Computed values

AgSeO3 in P21/m was studied in GGA-PBEsol (remark: doubtful: two programs disagree under PBEsol), where its electron effective mass m* equals 3.77 m_e. LuAlTa2O8 in No. 10 was studied in PET-OMAD-S (machine-learned potential), where its bulk elastic modulus equals 176 GPa. Within HSE, Zn5S2Se3 in Imm2 (+2.4% uniaxial strain along [010], other dimensions held) is found to have a calculated Eg of 2.52 eV. In experiments on ZnS0.4Se0.6 (alloy, F-43m), the band gap is 2.83 eV (film, optical transmittance). Na2YAgI2Br4 in P1 was studied in r²SCAN, where its electron effective mass m* equals 0.95 m_e. Within GGA-PBEsol, Al2CO in R-3m (remark: doubtful) is found to have a one-third of the trace of the high-frequency dielectric tensor of 6.047 and a directionally averaged long-wavelength refractive index of 2.459. Experiment gives Al2CO (hexagonal, P63mc) a refractive index of 2.11 (at 589 nm, in the basal plane). Hf4CO3 in No. 123 (same cell size and shape as Hf4CN3) was studied in HISS, where its DOS near EF (about ±0.2 eV) equals 0.334 states/eV per atom. Within r²SCAN, Ni3SnN in Pm-3m is found to have a cell volume per atom of 11.6 A^3/atom. Within HSE, Mg4VPAs6 in No. 8 is found to have an E_f of -0.32 eV per atom. Fe9Ge in No. 12 (at 20 gigapascals) was studied in HISS, where its magnetic moment per atom equals 2.39 μB per atom. Within PET-OMat-S (machine-learned potential), Li2Ta2SeS3 in No. 156 is found to have a softest optical mode frequency at q = 0 (negative if unstable) of 43.09 cm-1. Within DFT-LDA, Nb2RuN in No. 187 is found to have an E_f of -0.63 eV per atom. Sc2AsPO6 in R3m was studied in MS-B86bl, where its cell volume per atom equals 15.0 A^3/atom. Within GFN1-xTB (tight binding), Sn3Ge2Si in No. 44 is found to have a bulk elastic modulus of 68 GPa. Within HSE03, Mg2LaAg2 in No. 139 is found to have a cell volume per atom of 24.3 A^3/atom. fluorite-type MgH2 was studied in PET-OMAD-S (machine-learned potential), where its E_f equals -0.13 eV per atom. In experiments on MgH2 (rutile, P42/mnm), the formation enthalpy is -0.259 eV/atom. Ba4PI4Br in No. 12 (+1.6% equibiaxial strain in (100), other strain components zero) was studied in r²SCAN, where its average nearest-neighbour interatomic distance equals 3.368 Å, its d_min(I–first shell) equals 3.421 Å and its distance from iodine to the furthest atom in its first coordination sphere equals 3.651 Å. Within HSE03, LaBiFeAlO6 in No. 146 (remark: not the ground state) is found to have a magnetic moment per atom of 0.50 μB per atom. TbRu2B2 in I4/mmm (-1% uniaxial strain along [110]) was studied in GGA-PBEsol, where its lattice parameter a equals 3.860 Å, its c-axis lattice parameter equals 9.228 Å, its ρ equals 9.243 g/cm3, its average nearest-neighbour interatomic distance equals 2.294 Å, its d_min(Tb–first shell) equals 3.008 Å and its distance from terbium to the furthest atom in its first coordination sphere equals 3.173 Å. Within r²SCAN, YTlGeCl6 in No. 149 (same cell size and shape as YTlGeBr6) is found to have a calculated minimum direct band gap of 4.233 eV. Within GGA-PBEsol, Zr2Zn2GaGe in P-6m2 is found to have a DOS near EF (about ±0.2 eV) of 0.276 states/eV per atom, a Drude plasma energy ħω_p averaged over directions of 3.636 eV, a basal-plane Drude plasma energy ħω_p of 2.035 eV, an unscreened plasma frequency along c of 5.601 eV, a (ρλ)_avg over directions of 22.57 10⁻¹⁶ Ω m² and a ρ0λ within the basal plane of 59.90 10⁻¹⁶ Ω m². Fe4AsP in Imma was studied in GGA-PBEsol (remark: not the ground state; doubtful: it relaxed to a cell whose proportions differ from the given one's by over 8%), where its calculated Eg equals 0.00 eV. C5Ge4Si3 in No. 156 was studied in HSE, where its calculated Eg equals 0.00 eV. Within r²SCAN, CaCdC4N4S4 in C2 is found to have a softest optical mode frequency at q = 0 (negative if unstable) of 61.91 cm-1. Within PBEsol+DMFT, Ta2Co in I4/mcm (-1% biaxial strain in the (110) plane) is found to have a largest screened d-shell local moment in the paramagnetic phase of 0.070 μB, a largest instantaneous d-electron local moment of 1.433 μB and a quasiparticle mass renormalization of 1.077.